Simulation summary

formula, space group, case, functional, remark, result, experiment
ZrPd3, "I4/mmm, #139", with the lattice vectors of TaPd3, DFT-r2SCAN, -, phonon-limited resistivity at 300 K 8.0 μΩ cm, -
BeCd3Te4, I-42m, -, GAM, -, energy of formation -0.23 eV/atom, -
La8SeO3, "Cm, #8", -, DFT-r2SCAN, -, density of states within about 0.4 eV of the Fermi level 1.032 states/eV per atom; energy of mixing from La2O and La2Se in the P63mc structure 50.56 meV/atom, -
Al2Tl2TeSe3, P3m1, -, DFT-PBEsol, without LO-TO splitting, top optical phonon 339 cm-1, -
Ti4AlSn, "C2/m, #12", -, DFT-HSE06, -, calculated band gap 0.00 eV, -
LiAgHgSiSe3Te, P1, -, DFT-HSE06, without LO-TO splitting, top optical phonon 423 cm-1, -
TaPt, "P4/nmm, #129", under biaxial strain of +1.5% in the (100) plane, DFT-r2SCAN, -, "density of states within about 0.2 eV of the Fermi level 0.423 states/eV per atom; mean Fermi velocity 6.116 10⁵ m/s; energy relative to the unstrained cell 5.862 meV/atom; mean in-plane stress, positive in tension 3.505 GPa", -
SrLa2HfO6, "R-3, #148", -, DFT-HSE06, -, calculated smallest direct gap 5.742 eV, -
VSiO2, "R-3m, #166", -, r2SCAN+rVV10, -, energy of formation -1.88 eV/atom, -
ordered Ga0.75Al1.25AsBi, "R3m, #160", -, DFT-r2SCAN, "doubtful; metallic, and in good metals electrons carry most of the heat; the lattice part leaves out scattering by electrons, so may be too high", lattice thermal conductivity along the c axis at 300 K 6.035 W/(m K), -
Sr2Cu3AgTe4, "C222, #21", -, PET-OMat-S (machine-learned potential), -, highest zone-centre vibration of the computed cell 142.9 cm⁻¹, -
AgAl3, Pmmn, -, DFT-PBEsol, -, phonon-limited resistivity at 300 K 5.1 μΩ cm, -
Cs2MoF5, "P4/mmm, #123", -, DFT-r2SCAN, not the ground state; without LO-TO splitting, top optical phonon 503 cm-1, -
HfTi2GeC4, "P3m1, #156", with the lattice vectors of HfTi2SiC4, DFT-HSE06, -, calculated smallest direct gap 1.574 eV, -
Hf2SiN, "Immm, #71", -, DFT-PBEsol, -, lowest optical phonon at the zone centre (negative if imaginary) -65.23 cm⁻¹, -
ordered SrSe2.5S0.5, "P1, #1", -, DFT-r2SCAN, -, density 4.368 g/cm³; mean distance to the nearest neighbour 2.518 Å; lattice constant a 5.351 Å; lattice constant b 5.853 Å; lattice constant c 7.380 Å; mean distance from Se to its nearest neighbour 2.326 Å, -
Sr2ScNbO6, "Fm-3m, #225", -, DFT-PBEsol, -, lowest optical phonon at the zone centre (negative if imaginary) -158.7 cm⁻¹; mean electronic relative permittivity 4.973; long-wavelength refractive index (mean over directions) 2.230; birefringence (extraordinary less ordinary index) 0.000, -
BaSr2NiS3O, "C2/c, #15", -, DFT-HSE06, doubtful, calculated band gap 2.01 eV, -
ordered MgS0.5Se0.25Te0.25, "I-42m, #121", -, DFT-PBEsol, -, lowest optical phonon at the zone centre (negative if imaginary) 83.63 cm⁻¹; mean electronic relative permittivity 4.767; long-wavelength refractive index (mean over directions) 2.183; birefringence (extraordinary less ordinary index) 0.013, -
YScAu2Ge2, "P3m1, #156", -, PET-OMat-S (machine-learned potential), -, lowest optical phonon at the zone centre (negative if imaginary) 63.37 cm⁻¹, -
Li2ThSnSe4, "P2/m, #10", under biaxial strain of -1% in the (001) plane, PET-OMat-S+D3(BJ) (machine-learned potential), -, "energy relative to the unstrained cell 1.218 meV/atom; mean in-plane stress, positive in tension -0.833 GPa", -
NaGaSTe, "P-3m1, #164", -, HSE06+D3(BJ), -, lowest optical phonon at the zone centre (negative if imaginary) -34.27 cm⁻¹, -
ZrCu2Ge, "Fm-3m, #225", -, DFT-r2SCAN, -, volume 15.0 Å³/atom, -
In4NAs3, "P3m1, #156", at p = 6 GPa, DFT-r2SCAN, -, change in volume -7.468 %, -
InGa6N7, "R3m, #160", -, PET-OMAD-S (machine-learned potential), -, elastic constant C44 74.77 GPa; Poisson's ratio (Hill average) 0.277; Vickers hardness (empirical estimate) 13.34 GPa; longitudinal speed of sound in a polycrystal 6.763 km/s; transverse speed of sound in a polycrystal 3.754 km/s; elastic Debye temperature 544.5 K, -
Rb2PtSe2, "Immm, #71", under biaxial strain of +2.4% in the (100) plane, DFT-HSE06, -, calculated band gap 2.00 eV, -
ordered Mg0.25Hg0.5Zn0.25S, "R3m, #160", -, PET-OMAD-S (machine-learned potential), -, energy of formation -0.63 eV/atom, -
K2InTlI6, "R3, #146", -, DFT-r2SCAN, without LO-TO splitting, top optical phonon 123 cm-1, -
Hf3In, "Fmmm, #69", -, PET-OMAD-S (machine-learned potential), -, volume 21.1 Å³/atom, -
Ba2Ca2P2O, "I4/mmm, #139", -, DFT-PBEsol, -, elastic constant C13 23.49 GPa; elastic constant C33 93.32 GPa; elastic constant C44 23.81 GPa; Poisson's ratio (Hill average) 0.234; longitudinal speed of sound in a polycrystal 4.916 km/s; transverse speed of sound in a polycrystal 2.898 km/s, -
rock-salt YN, Fm-3m, -1.5% uniaxial strain along [001], QSGW, -, calculated smallest direct gap 1.779 eV, "unstrained YN (Fm-3m): smallest direct gap 1.45 eV (powder, optical absorption edge)"
ordered AgGaS1.5Te0.5, "C2, #5", -, DFT-PBEsol, -, volume 22.9 Å³/atom, -